[hybrid DFT (HSE06)] HfN (P63/mmc): theoretical band gap = 0.00 eV [measured: HfN (Fm-3m): band gap 0 eV (a metal, no gap)]
[DFT (r2SCAN)] Zr3Co4Ge4 (Immm), biaxially strained by -1.6% in the (001) plane: a-axis lattice constant = 3.768 angstrom, lattice constant b = 6.481 angstrom, lattice parameter c = 13.02 angstrom, crystal density = 8.357 g cm⁻³, ⟨dNN⟩ = 2.462 angstrom, shortest Ge nearest-neighbour distance = 2.344 angstrom
[PET-MAD-S 1.6 (machine-learned potential)] In3Al3P5N (P3m1): atomic volume = 21.2 Å³/atom
[r²SCAN+SOC] RuRh2Pt (I4/mmm): density of states within about 0.2 eV of the Fermi energy = 1.070 states/eV per atom, Fermi velocity averaged over the Fermi surface = 4.505 10⁵ m/s
[rVV10] Si3C (R-3m): theoretical band gap = 0.00 eV
[HSE12s] Cu3Au-type MnNi3, [110] axis strained uniaxially by +2% (remark: doubtful: the cell isn't fully relaxed): density of states within about 0.2 eV of the Fermi energy = 0.248 states/eV per atom, spin polarization near the Fermi level = 10.06 %, largest on-site spin moment = 4.327 μ_B, energy relative to the unstrained structure = -181.6 meV atom⁻¹, axial stress under uniaxial loading (tensile positive) = -4.732 GPa [measured: unstrained MnNi3 (Pm-3m): ordered moment 3.18 μB (for Mn, ordered alloy, average Mn moment)]
[AM05] KTlSn2Br6 (R3) (remark: doubtful: it includes the strain energy of another functional's geometry): ΔEf = -1.02 eV atom⁻¹
[DFT (r2SCAN)] SrI2 (P-62m): atomic volume = 38.6 Å³/atom [measured: SrI2 (Pbca): volume 41.45 Å³/atom (diffraction)]
[PET-OMat-S (machine-learned potential)] hexagonal Sc3In (P63/mmc): atomic volume = 23.3 Å³/atom [measured: volume 23.13 Å³/atom (diffraction)]
[DFT (r2SCAN)] Cd2Al2O5 (Ima2): ΔEf = -2.33 eV atom⁻¹
[DFT (PBEsol)] two-layer pseudowollastonite (CaSiO3): ε(0) = 10.4 [measured: static permittivity 6.82 (α, ceramic, at microwave frequency)]
[DFT (r2SCAN)] KTe (Pbam), biaxially strained by -0.8% in the (001) plane: lowest optical phonon frequency at Γ (imaginary shown as negative) = 28.07 cm-1